Computed values

ZrPdS2 in P3m1 by r²SCAN → atomic volume 19.5 A^3/atom
RbCs3OBr2 in Immm by r2SCAN+rVV10 → atomic volume 39.6 A^3/atom
RbYbI3 in Pnma by r2SCAN+rVV10 → atomic volume 40.3 A^3/atom
Fe2MoGa in Fm-3m by r²SCAN → atomic volume 13.1 A^3/atom
BaMg2P2 in Pnma by r²SCAN → atomic volume 24.3 A^3/atom
hexagonal yttrium sesquioxide in P-3m1 by r2SCAN+rVV10 → atomic volume 13.4 A^3/atom; vs expt.: Y2O3 (Ia-3): volume 15.07 Å³/atom (298 K, diffraction)
O3-sodium ferrite by HSE06 → atomic volume 10.6 A^3/atom; vs expt.: NaFeO2 (Pna21): volume 13.60 Å³/atom (diffraction)
NpAl2 in Fd-3m by r²SCAN → atomic volume 20.2 A^3/atom
EuPd2Sb2 in P4/nmm by r²SCAN → atomic volume 22.9 A^3/atom
triclinic CrNaF3 by r2SCAN+rVV10 → atomic volume 12.5 A^3/atom
calcium monoaluminate (CaAl2O4) in Fd-3m by r²SCAN → atomic volume 10.8 A^3/atom; vs expt.: CaAl2O4 (P21/c): volume 12.73 Å³/atom (diffraction)
ScCuBaS3 in Cmcm by HSE06 → atomic volume 21.4 A^3/atom
ordered Zr2Ge0.5Si0.5 in P4/nmm by r²SCAN → atomic volume 19.9 A^3/atom
Li3Co2P3O11 in P1 by r2SCAN+U → atomic volume 11.8 A^3/atom
ordered BeI1.5Cl0.5 in C2 by r2SCAN+rVV10 → atomic volume 29.9 A^3/atom
MoV5Si2 in P-4m2 by PBE → atomic volume 13.3 A^3/atom
CrSi2-type Al2W in P6222 by PBE → atomic volume 15.5 A^3/atom
RhTi2 in I4/mmm by r²SCAN → atomic volume 15.2 A^3/atom
Mg5Pr3Te8 in P3m1 by r²SCAN → atomic volume 33.6 A^3/atom
PdCaSi3 in I4mm by r²SCAN → atomic volume 17.6 A^3/atom
PdBeF6 in P1 by r²SCAN → atomic volume 11.5 A^3/atom
ordered RuGe0.5Si0.5 in P21 by r²SCAN → atomic volume 13.7 A^3/atom
ReCoOs2Ir4 in P4/nmm by r²SCAN → atomic volume 13.8 A^3/atom
GaPtTi in P63/mmc by r²SCAN → atomic volume 15.5 A^3/atom